First-principles data

Task: estimate the SevenNet-0 (machine-learned potential) result for Zn₃Pt₃Si₂ (space group Pmmm, No. 47) (at 12 GPa) (remark: doubtful: it relaxed to a cell whose proportions differ from the given one's by over 8%).
Answer: mean atomic volume 13.6 Å^3/atom

Task: estimate the rev-vdW-DF2 result for ordered W₀.₂₅Mo₀.₇₅Te₂ (space group Imm2, No. 44) (-1% biaxial strain in the (010) plane).
Answer: mean atomic volume 25.0 Å^3/atom

Q: What does DFT-PBEsol give for ordered Sc₀.₅Al₀.₅N (space group P4/mmm, No. 123)?
A: The mean atomic volume is 9.9 Å^3/atom.

Q: What does PET-OMat-S (machine-learned potential) give for Sr₂TiSnO₆ (space group P4/m, No. 83) (-2.25% biaxial strain in the (110) plane)?
A: The mean atomic volume is 12.6 Å^3/atom.

Measurements on ZnTe (F-43m) find a volume of 28.22 Å³/atom (diffraction).
Q: What does bond-order (force field) give for cubic ZnTe?
A: The mean atomic volume is 27.4 Å^3/atom.

Q: What does rigid-ion Morse (force field) give for Mg2Zn3O5 (space group Cm) (+1% uniaxial strain along [100])?
A: The mean atomic volume is 11.9 Å^3/atom.

Task: estimate the DFT-PBEsol result for ordered Ga₀.₂₅Al₀.₇₅N (space group Pm, No. 6) (+1% biaxial strain in the (010) plane).
Answer: mean atomic volume 10.8 Å^3/atom

Task: estimate the GFN1-xTB (tight binding) result for ZrTi3N4 (space group R-3m) (-1.6% biaxial strain in the (0001) plane).
Answer: mean atomic volume 9.3 Å^3/atom

Experimentally, unstrained PbHfS3 (Pnma) has a volume of 23.40 Å³/atom (diffraction).
Task: estimate the SevenNet-l3i5 (machine-learned potential) result for PbHfS₃ (space group Pnma, No. 62) (-1.5% uniaxial strain along [010]).
Answer: mean atomic volume 24.6 Å^3/atom

Experiment gives HgTe (F-43m) a volume of 33.50 Å³/atom (diffraction).
Q: What does MACE-MPA-0+D3(BJ) (machine-learned potential) give for cinnabar-type HgTe?
A: The mean atomic volume is 30.8 Å^3/atom.

Task: estimate the CHGNet 0.3.0 (machine-learned potential) result for Pt₃Fe₅ (space group P4mm, No. 99) (at 12 GPa).
Answer: mean atomic volume 12.0 Å^3/atom

Task: estimate the rSCAN result for cubic SrHfO₃ (at 2 GPa).
Answer: mean atomic volume 13.6 Å^3/atom

In the lab, KBe2BO3F2 (R32) shows a volume of 11.78 Å³/atom (diffraction).
Task: estimate the MACE-MPA-0 (machine-learned potential) result for KBe2BO3F2 (space group R32).
Answer: mean atomic volume 12.8 Å^3/atom

Task: estimate the revPBE result for HfZrO4 (space group P-4m2).
Answer: mean atomic volume 11.6 Å^3/atom

Q: What does DFT-r2SCAN give for ordered Al₀.₅In₀.₅ (space group P4/mmm, No. 123) (+4.5% uniaxial strain along [001])?
A: The mean atomic volume is 21.4 Å^3/atom.

Experiment gives unstrained Co9S8 (Fm-3m) a volume of 14.39 Å³/atom (diffraction).
Task: estimate the DFT-PBEsol result for Co₉S₈ (space group Fm-3m, No. 225) (-2% uniaxial strain along [001]).
Answer: mean atomic volume 13.1 Å^3/atom

Q: What does GFN1-xTB (tight binding) give for Ag4Br3Cl (space group Pm-3m)?
A: The mean atomic volume is 24.4 Å^3/atom.

When unstrained PbTiO3 (P4mm) is measured, the volume is 12.67 Å³/atom (158 K, diffraction).
Task: estimate the DFT-r2SCAN result for tetragonal PbTiO₃ (-1.6% uniaxial strain along [110]).
Answer: mean atomic volume 13.2 Å^3/atom

Task: estimate the DFT (LDA) result for PtNi₃Ge₄ (space group R3, No. 146).
Answer: mean atomic volume 13.5 Å^3/atom

Task: estimate the DFT-PBE result for Ga₄Al₃Sb₃As₄ (space group R3m, No. 160).
Answer: mean atomic volume 26.4 Å^3/atom

Task: estimate the PET-MAD-S 1.6 (machine-learned potential) result for Ir2PtPdSi4 (space group Pm) (-1.2% biaxial strain in the (001) plane).
Answer: mean atomic volume 14.3 Å^3/atom

Task: estimate the DFT-r2SCAN result for TiSn₃S₄Se₄ (space group Cm, No. 8).
Answer: mean atomic volume 24.7 Å^3/atom

Task: estimate the DFT-r2SCAN result for ordered InP₀.₂₅Sb₀.₇₅ (space group P-4m2, No. 115).
Answer: mean atomic volume 32.7 Å^3/atom

Q: What does DFT-PBE give for Pb₃Ge₂Si (space group P3m1, No. 156) (at 0.5 GPa)?
A: The mean atomic volume is 32.2 Å^3/atom.